ordered MoS₁.₅Te₀.₅ [P3m1, no. 156]
functional: HSE06@PBE
computed smallest direct gap: 1.511 eV

C14 HfAl₂ [P6₃/mmc, no. 194], +1.6% biaxial strain in (0001), no Poisson relaxation
functional: GGA-PBEsol
mean distance to the nearest neighbour: 2.763 Å
shortest distance from Al to its first shell of neighbours: 2.575 Å
longest distance from Al to its first shell of neighbours: 2.718 Å

CuC₅N₃H₄S [P2₁, no. 4]
functional: PBE+D3
hole mass (harmonic mean over directions): 1.430 m_e

L12 Cu3Al [Pm-3m]
functional: GGA-PBEsol
formation energy: -0.19 eV/atom
experimental value: Cu3Al (phase not stated): formation enthalpy = -16.8 kcal/mol (298 K)

L12 Pt3Sn [Pm-3m], at 4 GPa
functional: r²SCAN
volume: 16.1 Å³/atom
experimental value: Pt3Sn (Pm-3m) at ambient pressure: volume = 16.00 Å³/atom (diffraction)

WO3 [Pm-3m], -0.8% biaxial strain in the (111) plane
functional: PET-OMAD-S (machine-learned potential)
volume: 13.7 Å³/atom
experimental value: unstrained WO3 (P21/c): volume = 13.22 Å³/atom (diffraction)

ordered Ta₀.₅Nb₀.₅Co₃ [P6̄m2, no. 187], uniaxially strained by -1.5% along [112̄0]
functional: rSCAN
computed band gap: 0.00 eV

Ru3Mo [Pmmm]
functional: GGA-PBE
computed band gap: 0.00 eV

PbCdSe₂ [P6̄m2, no. 187]
functional: r²SCAN
density of states within about 0.2 eV of the Fermi level: 0.306 states/eV per atom

PrFe₃In₂ [P6/mmm, no. 191]
functional: GGA-PBE
lattice constant a: 9.377 Å
lattice constant c: 4.449 Å

Ta2NbC3 [P-6m2], -1% uniaxial strain along [0001]
functional: GGA-PBEsol
volume: 12.8 Å³/atom

ordered Ga₀.₈Al₀.₂As [I4̄, no. 82], -0.8% (001) biaxial strain
functional: GGA-PBEsol
hole mass (harmonic mean over directions): 0.106 m_e
energy relative to the unstrained cell: 1.048 meV/atom
mean in-plane stress, positive in tension: -0.917 GPa

Sc6AlInN8 [P2/m], +1% uniaxial strain along [010]
functional: revPBE
computed smallest direct gap: 0.606 eV

Rb₂OsCl₃Br₃ [Fmm2, no. 42], cell parameters taken from K₂OsCl₃Br₃
functional: GGA-PBEsol
magnetic moment: 0.22 μB/atom

TaNiAl₂ [Fm3̄m, no. 225]
functional: MACE-MPA-0 (machine-learned potential)
lowest optical phonon at the zone centre (negative if imaginary): 111.6 cm⁻¹

Si3Ge2Sn [P3m1], +1.2% biaxial strain in the (0001) plane
functional: PBEsol0
computed band gap: 1.13 eV

Au₂CuSn₃ [P6₃/mcm, no. 193], +1% (0001) biaxial strain
functional: GGA-PBEsol
volume: 21.4 Å³/atom

LaMnZn2 [P4/mmm], -2.25% biaxial strain in the (001) plane
functional: GGA-PBEsol
lattice constant a: 3.135 Å
lattice constant c: 7.306 Å
density: 7.504 g/cm³
mean distance to the nearest neighbour: 2.731 Å
shortest distance from Zn to its first shell of neighbours: 2.596 Å
longest distance from Zn to its first shell of neighbours: 2.700 Å

Sn2SSe3, sheet
functional: PW91
computed smallest direct gap: 0.834 eV

CuSnO₂ [P4mm, no. 99], -3.6% (001) biaxial strain
functional: PBE+D3(BJ)
density of states within about 0.2 eV of the Fermi level: 0.247 states/eV per atom
mean Fermi velocity: 4.986 10⁵ m/s

ordered Sn₀.₅Ge₀.₅S₀.₅Se₀.₅, ultrathin sheet, -1% uniaxial strain along the shortest lattice vector
functional: HSE06@PBE
electron affinity: 3.57 eV

zinc-blende ZnS [F4̄3m, no. 216]
functional: GGA-PBE
density: 4.012 g/cm³
mean distance to the nearest neighbour: 2.357 Å
lattice constant a: 5.444 Å
mean distance from the S site to its 4 nearest neighbours: 2.357 Å
experimental value: density = 4 g/cm³ (sphalerite, specific gravity), a = 5.409 Å (β, 300 K)

CdCoO2 [Pmmm]
functional: SCAN
computed band gap: 0.49 eV

brannerite-type zinc metavanadate
functional: HSE
computed band gap: 3.58 eV
experimental value: band gap = 2.09 eV (powder, diffuse reflectance)